According to rev-vdW-DF2, Pt3Cd (space group Pm-3m) (remark: doubtful: differences from other cells or methods may come from unequal k-meshes, smearings or other settings; without LO-TO splitting) has a highest zone-center phonon frequency of 190 cm⁻¹. According to r2SCAN, Al$_4$NPBi$_2$ (space group Pm, No. 6) has a density of states within about 0.2 eV of the Fermi level of 0.192 states/eV per atom. At the PET-OMat-S (machine-learned potential) level, Ru$_2$IrSi$_3$ (space group P4/mmm, No. 123) (remark: without LO-TO splitting) shows a highest zone-center phonon frequency of 379 cm⁻¹. According to rev-vdW-DF2, AuAlS$_2$ (space group P4$_2$/m, No. 84) has a hole mass (harmonic mean over directions) of 0.763 m_e, a shear modulus (Hill average) of 9.29 GPa, a Young's modulus (Hill average) of 23.44 GPa, an energy relative to the R-3m structure of 106.0 meV/atom and a Poisson's ratio (Hill average) of 0.261. According to MACE-MPA-0 (machine-learned potential), Ba$_5$Bi$_2$OTe (space group P4/mmm, No. 123) has a volume of 40.4 Å³ per atom. At the PBEsol level, Ca$_2$AuNi$_2$ (space group Immm, No. 71) (remark: without LO-TO splitting) shows a highest zone-center phonon frequency of 222 cm⁻¹. At the PET-MAD-S 1.6 (machine-learned potential) level, MgLaAgAu (space group R3m, No. 160) shows a bulk modulus of 68 GPa. When PtS2 (P-3m1) is measured, the highest zone-centre phonon is 343 cm⁻¹ (film, Raman). According to PBEsol, PtS$_2$ (space group Fd$\bar{3}$m, No. 227) (remark: without LO-TO splitting) has a highest zone-center phonon frequency of 348 cm⁻¹. According to r2SCAN+D3(BJ), AgCuTl$_2$S$_4$ (space group I$\bar{4}$2m, No. 121) (+3.6% biaxial strain parallel to (001)) has a theoretical band gap of 0.00 eV. According to DD-r2SCANH, Fr2MgZnI6 (space group P-3m1) has a theoretical band gap of 4.27 eV. At the HSE06+D3(BJ) level, AlPSiSe (space group P3m1) shows a theoretical smallest direct gap of 2.626 eV. At the HSE06 level, ordered CuGa$_{0.5}$Al$_{0.5}$Se$_2$ (space group I$\bar{4}$, No. 82) (applied [110]–[001] shear of +3.6%) (remark: without LO-TO splitting) shows a highest zone-center phonon frequency of 358 cm⁻¹.